| Crystal | Symmetry | Case | Functional | Remark | Formation enthalpy [eV per atom] | measured |
|---|---|---|---|---|---|---|
| MoP | P63/mmc | started as P63mc | PET-OMAD-S (machine-learned potential) | - | -0.7 | - |
| HfMoCN | R3m, No. 160 | - | SevenNet-0 (machine-learned potential) | - | -0.8 | - |
| ZrNb3O8 | C222 | - | DFT (PBE) | doubtful: it includes the strain energy of another functional's geometry | -2.7 | - |
| Ir2NiCuAl8 | C222 | - | DFT (PBE) | - | -0.5 | - |
| Rb2LiRhBr6 | P-3m1, No. 164 | - | DFT (PBEsol) | - | -1.3 | - |
| cubic perovskite lithium metaniobate | - | - | AM05 | - | -2.4 | LiNbO3 (rhombohedral, R3c): formation enthalpy = -1342 kJ/mol, or -2.782 eV/atom (powder, 298 K, oxide melt solution calorimetry with thermochemical cycle) |
| B4N3P | P-6m2, No. 187 | - | DFT (LDA) | - | -0.4 | - |
| FeCoPt2 | F-43m, No. 216 | - | DFT (PBE) | - | 0.0 | - |
| Hf3Co3GeSi2 | P-62m | - | SevenNet-0 (machine-learned potential) | - | -0.8 | - |
| Li7TaSe6 | R3, No. 146 | - | DFT (LDA) | - | -1.1 | - |
| Ge3S5Se | P3m1 | - | PET-OMat-S+D3(BJ) (machine-learned potential) | - | -0.3 | - |
| TiVCN | R3m, No. 160 | - | revTPSS | - | -1.1 | - |
| W2Si3C5 | R3m, No. 160 | - | DFT (PBEsol) | - | 0.1 | - |
| V2MoRu3Si3 | Amm2, No. 38 | - | PET-OMAD-S (machine-learned potential) | - | -0.5 | - |
| PtPdSe4 | P21/c, No. 14 | - | rev-vdW-DF2 | - | -0.2 | - |
| IrCo3Si8 | Cmmm, No. 65 | - | DFT (PBE) | doubtful: it includes the strain energy of another functional's geometry | -0.4 | - |